DFT results

At the DFT-PBEsol level, Rb3Na6Sb2AsO12 (space group #23) shows a ΔE_f of -1.67 eV/atom.
At the PET-OMat-S (machine-learned potential) level, Mn substituting for Al in γ′-Ni3Al (space group Pm-3m) (1 in 8) shows an energy of substitution of 1.24 eV.
According to DFT-r2SCAN, a neutral Al-site vacancy (10-fold site) in intermetallic Ca3Ag4Al7 (space group #2) (28-atom cell) has a N(E) within ~0.4 eV of E_F of 0.386 states/eV per atom.
According to DFT-HSE06, a substitutional Si impurity at the P site (site 1 of 4) in tantalum niobium phosphide TaNb5P6 (space group #5) (1 in 18) has a calculated occupied-unoccupied gap of 0.000 eV.
At the PBEsol+D3 level, chalcopyrite AgAlS2 (space group I-42d) shows a bulk elastic modulus of 80 GPa.
At the optB88-vdW level, a neutral O-site vacancy (site 6 of 8) in titanium hafnium niobium oxide TiHf2NbO8 (space group #25) (24-atom cell) shows a N(E) within ~0.4 eV of E_F of 0.251 states/eV per atom.
At the r²SCAN+D3(BJ) level, the yttrium gallium iodide YGaI (space group #164) shows a unit cell dimension a of 4.157 Å, a c of 11.48 Å, a calculated density of 5.521 g/cm3, an avg. NN distance r_NN of 2.847 Å and an average interlayer distance d of 11.48 Å. In experiments on it, a = 4.179, c = 11.434 Å (experimental cell quoted from ICSD 417149).
At the MACE-MPA-0 (machine-learned potential) level, a substitutional Mn impurity at the Co site (4-fold site) in MgCo6AsP3 (space group #187) (1 in 18) shows an energy of substitution of 0.36 eV.
According to r²SCAN+SOC, the palladium platinum germanide Pd5PtGe3 (space group #38) has a ΔE_f of -0.51 eV/atom.
At the MS2 level, a substitutional Pb impurity at the Ga site in intermetallic WCr4Ga (space group #216) (1 in 4) (remark: doubtful: it includes the strain energy of another functional's geometry) shows an energy of substitution of 2.00 eV.
According to DFT-HSE06, the (11-20) surface of potassium indium oxide KInO2 (space group #194) (6.6 Å film) has a calculated E_g of 3.29 eV.
At the DFT-r2SCAN level, the Cd2OSe (100) surface (space group #36) (7.5 Å film) shows an ionization energy of 6.08 eV.
According to DFT-PBEsol, Co8Mn3AlGa4 (space group Pm-3m) has a bulk elastic modulus of 211 GPa.
According to vdW-DF, the gallium bismuth selenide Ga16BiSe15 (space group #156) (remark: doubtful) has a max. atomic spin moment m_s of 0.136 μ_B.
According to r²SCAN+rVV10, the cobalt rhenium oxide CoRe2O8 (space group #164) has an average volume per atom of 15.0 Å³ per atom.
At the r²SCAN+SOC level, the (100) surface of lanthanum palladium zinc germanide LaPdZnGe2 (space group #119) (8.4 Å film) shows a surface formation energy of 1.27 J m-2.
At the DFT-r2SCAN level, a neutral Rh-on-Sc antisite defect (next to 4 Al, 4 Rh and 6 Sc) in intermetallic Sc3Rh2Al (space group #123) (24-atom cell) shows a mean radial shift ⟨Δr⟩ of the defect's first neighbours (negative if inward) of -0.071 Å and a largest atomic shift in the host crystal of 0.265 Å.
According to DFT-PBEsol, the intermetallic CrAl (001) surface (space group #129) (11.6 Å film) has a surface formation energy of 1.32 J m-2.
According to DFT (LDA), the intermetallic ScAgZnAl (110) surface (space group #216) (6.8 Å film) has a WF of 4.33 eV.
According to vdW-DF-cx, the intermetallic PtAuAg2 (110) surface (space group #25) (6.9 Å film) (remark: doubtful: it includes the strain energy of another functional's geometry) has a surface formation energy of 1.47 J m-2.
According to HISS, the KAsF6 (010) surface (space group #12) (3.8 Å film) has a calculated E_g of 9.82 eV.
According to rev-vdW-DF2, rhombohedral Bi2Te3 (space group #166) has a calculated widest band gap in the vicinity of the Fermi level of 0.316 eV and a calculated occupied-unoccupied gap of 0.316 eV. Experimentally, it has a band gap of 0.15 eV (300 K).
At the HISS level, Hf4TaSSe9 (space group P1) shows a N(E) within ~0.4 eV of E_F of 0.197 states/eV per atom.
At the PET-OMat-S (machine-learned potential) level, intermetallic Sc2Ta5VRu8 (space group #139) shows a bulk elastic modulus of 217 GPa.
At the optB88-vdW level, the intermetallic Y2Pt3Cu (10-10) surface (space group #194) (14.1 Å film) (remark: doubtful: it includes the strain energy of another functional's geometry) shows a surface formation energy of 1.77 J m-2.
According to DD-r²SCANH, α-cristobalite GeO2 (space group #92) has a calculated widest band gap in the vicinity of the Fermi level of 7.516 eV and a calculated occupied-unoccupied gap of 7.516 eV. As measured, GeO2 (rutile, P42/mnm) has a band gap of 4.68 eV (10 K, optical absorption).
At the HSE12s level, a sheet of TeAsCl (remark: doubtful) shows a conduction band minimum below the vacuum level of 3.37 eV.
According to DFT-r2SCAN, Ge substituting for V in B-V2O5 (space group C2/c) (1 in 8) has a unit cell dimension a of 11.98 Å, a unit cell dimension b of 4.620 Å, a c of 5.288 Å, an average distance from the dopant site to its 3 nearest neighbors of 1.863 Å and a change in average atomic volume of -0.251 %.
At the v2-sregTM level, the (010) surface of indium bismuth oxide InBiO4 (space group #65) (10.6 Å film) shows an ionization energy of 7.45 eV.
At the optB88-vdW level, RuPt2O6 (space group P-31m) shows a N(E) within ~0.4 eV of E_F of 0.449 states/eV per atom, a spin polarisation near the Fermi level of -52.55 % and a max. atomic spin moment m_s of 1.243 μ_B.
According to DFT-HSE06, the (11-20) surface of yttrium platinum arsenide Y2PtAs2 (space group #186) (8.5 Å film) (remark: doubtful: it includes the strain energy of another functional's geometry) has a surface formation energy of 1.27 J m-2.
At the DFT-HSE06 level, the yttrium lutetium tungsten nitride YLuW2N6 (space group #15) shows a calculated density of 7.774 g/cm3, an avg. NN distance r_NN of 1.911 Å, a unit cell dimension a of 11.18 Å, a unit cell dimension b of 9.510 Å, a c of 6.254 Å and a lattice parameter β (conventional cell) of 113.1 °.